We ran MACE-MPA-0 (machine-learned potential) on Cu3SbTe4 (No. 215) (remark: without LO-TO splitting) and found that its ω_max(Γ) is 157 cm-1. We ran r²SCAN+D3(BJ) on ZrSnSe2Te2 (No. 10) and found that its V/N is 30 Å³ per atom. We ran HSE on NaSr3Ta2O9 (No. 164) and found that its V/N is 14 Å³ per atom. Measurements on Sr3Fe3Si2SbO14 (P321) find an ordered moment of 4.31 μB (for Fe, 1.8 K, neutron powder diffraction). We ran GGA-PBEsol on langasite-type Sr3Fe3Si2SbO14 (120° spin configuration) and found that its maximum spin magnetic moment on a single atom is 3.531 Bohr magnetons and its energy difference E − E(ferromagnetic start) is -53.79 meV per Fe atom. We ran HSE12s on SrCo3 (No. 166) (remark: doubtful) and found that its V/N is 23 Å³ per atom. We ran PET-MAD-S 1.6 (machine-learned potential) on KYIn2Cl6 (No. 146) (R3 ordering, 100% unlike pairs) and found that its V/N is 33 Å³ per atom. When Ni4Au3 (No. 139) (FM) is calculated with LDA, the theoretical band-gap energy is 0.0 eV. When HfZrTi2Nb4Ge4 (No. 38) (8 GPa) is calculated with GGA-PBEsol, the V/N is 17 Å³ per atom. When BaSrTi2Sn4O12 (I4mm) (+2% biaxial strain in the (001) plane) is calculated with GGA-PBEsol, the cell length a is 5.743 Å, the cell parameter along the c axis is 15.98 Å, the calculated density is 6.222 g/cm^3, the avg. NN distance rNN is 2.104 Å, the shortest bond length from Ba to its first coordination sphere is 2.735 Å and the distance from Ba to its farthest first-shell neighbor is 2.945 Å. In experiments on LiO2 (Fm-3m) at ambient pressure, the volume is 8.59 Å³/atom (diffraction). We ran r²SCAN on pyrite-type lithium superoxide (2.5 GPa) and found that its V/N is 9 Å³ per atom. When Ti4Al2CN (No. 162) (5 GPa) is calculated with PET-OMAD-S (machine-learned potential), the V/N is 13 Å³ per atom. When Sc4ZnC2Pb (P-6m2) is calculated with HSE, the density of states N(E) averaged over approximately EF ± 0.2 eV is 0.377 states/eV per atom. When GdAu2Li (No. 225) is calculated with PET-OMat-S (machine-learned potential), the formation energy per atom is -0.7 eV atom⁻¹. When CuGaSe2 (I-42d) is measured, the band gap is 1.66 eV (bulk sample grown by CVD). We ran r²SCAN0 on chalcopyrite copper gallium selenide ([110], [001] shear strain component = +3.6%) and found that its theoretical direct gap Eg,dir is 2.176 eV. We ran GGA-PBEsol on B1 tin monocarbide and found that its V/N is 13 Å³ per atom. We ran HSE on YB6 (yttrium hexaboride) (No. 221) and found that its V/N is 10 Å³ per atom.